First-principles data

compound, symmetry, system, functional, remark, result, lab value
Sr2AgCd, Amm2, -, r2SCAN, without LO-TO splitting, highest phonon wavenumber at q = 0 (without LO–TO splitting) 120 cm⁻¹, -
Cd5MgS4Se2, P-3m1, -, SCAN+rVV10, doubtful: it includes the strain energy of another functional's geometry, ΔEf -0.8 eV atom⁻¹, -
CaLaZn2As2, P-3m1, -, r2SCAN, -, ΔEf -0.9 eV atom⁻¹, -
Ba2LaBiO6, C2/m, "-4.5% uniaxial strain along [010], other dimensions held", PET-OMAD-S+D3(BJ) (machine-learned potential), -, energy difference ΔE with respect to the unstrained lattice 18.48 meV/atom; stress along the uniaxial loading direction (positive for tension) -8.414 GPa, -
Zn3SSeTe, Cm, +3.38% shear strain between [001] and [010], r²SCAN+D3(BJ)-ATM, -, calculated energy band gap 1.6 eV, -
GaAl4N5, I-4, -, PET-MAD-S 1.6 (machine-learned potential), -, Hill shear modulus 127.9 GPa; modulus of elasticity (Hill average) 314.5 GPa; C11 331.4 GPa; C12 105.0 GPa; C13 145.1 GPa; C33 292.8 GPa, -
Zr2TiGeO8, Imm2, -, revTPSS, doubtful: it includes the strain energy of another functional's geometry, ΔEf -2.8 eV atom⁻¹, -
VTiCN, R3m, at 5 GPa, SevenNet-l3i5 (machine-learned potential), -, mean atomic volume 9 Å^3/atom, -
Ag4C2SO5, Pm, -, PBEsol, -, ΔEf -0.6 eV atom⁻¹, -
Zn5NiO6, C2/m, +4.5% shear strain between [100] and [010], r2SCAN, without LO-TO splitting, highest phonon wavenumber at q = 0 (without LO–TO splitting) 530 cm⁻¹, -
SrAgBi, P63mc, -, LDA, -, wavenumber of the lowest-lying optical phonon at the Brillouin zone centre (negative if imaginary) 56.93 cm⁻¹, -
RbNa2Sc3Se6, Cm, -, HSE06, -, lattice constant a 6.842 Å; b lattice parameter 11.85 Å; c-axis lattice parameter 7.789 Å; volumetric mass density 4.072 g/cc; mean distance to the closest neighbouring atom 2.803 Å; angle β between the conventional lattice vectors a and c 107.0 °, -
Ca2Au3Si, Pmm2, -, PBEsol, -, compression modulus 70 GPa, -
Pt4AuCu, P4/mmm, -, PET-MAD-S 1.6 (machine-learned potential), -, ΔEf 0.0 eV atom⁻¹, -
Zr3TiSe8, Cm, -, AM05, doubtful: it includes the strain energy of another functional's geometry, ΔH_mix relative to ZrSe2 (P21/m) and TiSe2 (P21/m) 9.725 meV/atom, -
CaO, P63/mmc, -, r2SCAN, -, wavenumber of the lowest-lying optical phonon at the Brillouin zone centre (negative if imaginary) 183.6 cm⁻¹; Tr(κL)/3 at 300 K 17.44 W/m·K; lattice thermal conductivity perpendicular to the c axis at 300 K 16.98 W/m·K; κL along the c axis at 300 K 18.35 W/m·K; average lattice thermal conductivity of the isotopically pure crystal at 300 K 17.93 W/m·K, "CaO (Fm-3m): thermal conductivity = 30 W/(m K) (300 K), thermal conductivity = 14 W/(m K) (ceramic, pore-free), thermal conductivity = 27 W/(m K) (300 K)"
BaYF5, P4/mmm, -1.5% biaxial strain in the (001) plane, BLYP, -, energy difference ΔE with respect to the unstrained lattice 4.008 meV/atom; average of the two in-plane principal stresses (tension taken as positive) -2.883 GPa, -
Ag2InAlTe2Se2, P1, -, HSE06, -, mean atomic volume 29 Å^3/atom, -
Ce3Ni2O6, I4/mmm, -, PET-OMat-S (machine-learned potential), without LO-TO splitting, highest phonon wavenumber at q = 0 (without LO–TO splitting) 559 cm⁻¹, -
CsGeSbI6, P312, -, vdW-DF2, doubtful: it relaxed to a cell whose proportions differ from the given one's by over 8%, ΔEf -1.1 eV atom⁻¹, -
Rb2Au2SeS, Amm2, -, optB88-vdW, -, mean atomic volume 31 Å^3/atom, -
AlGe2Sb, I-42d, "+1.6% biaxial strain in the (001) plane, other dimensions held", PBEsol, without LO-TO splitting, highest phonon wavenumber at q = 0 (without LO–TO splitting) 343 cm⁻¹, -
Se5S3, P1, -, HSE06+D3, without LO-TO splitting, highest phonon wavenumber at q = 0 (without LO–TO splitting) 421 cm⁻¹, -
Ti4Si3GeSe4, I-42m, on the lattice of Ti4Si3GeTe4, PBEsol, "doubtful: differences from other cells or methods may come from unequal k-meshes, smearings or other settings; without LO-TO splitting", highest phonon wavenumber at q = 0 (without LO–TO splitting) 361 cm⁻¹, -
Hf2ZrS4Te2, P3m1, at 4 GPa, r²SCAN+D3(BJ), -, lattice constant a 3.668 Å; c-axis lattice parameter 17.65 Å; volumetric mass density 6.716 g/cc; mean distance to the closest neighbouring atom 2.597 Å; shortest S–X distance (X in the first shell) 2.500 Å; longest S–neighbour distance in the first coordination sphere 2.543 Å, -
BaMgSiSn2, I-4m2, -, r2SCAN, -, mean atomic volume 29 Å^3/atom, -
InSiTe2S, C2, at 0.5 GPa, HSE06+D3(BJ), without LO-TO splitting, highest phonon wavenumber at q = 0 (without LO–TO splitting) 552 cm⁻¹, -
RbKAuAs, P21/m, -1.5% biaxial strain in the (010) plane, r2SCAN, -, wavenumber of the lowest-lying optical phonon at the Brillouin zone centre (negative if imaginary) 40.70 cm⁻¹, -
BaAuSn, P63/mmc, +0.75% biaxial strain in the (11-20) plane, PBEsol, -, mean atomic volume 31 Å^3/atom, -
HfTiB4, Immm, -, BEEF-vdW, -, ΔEf -1.0 eV atom⁻¹, -
CaMg2Pt3, P4/mmm, on the lattice of CaMg2Au3, HSE12, -, wavenumber of the lowest-lying optical phonon at the Brillouin zone centre (negative if imaginary) 49.54 cm⁻¹, -
V2Ru, P-3m1, -, PBEsol, -, compression modulus 257 GPa, -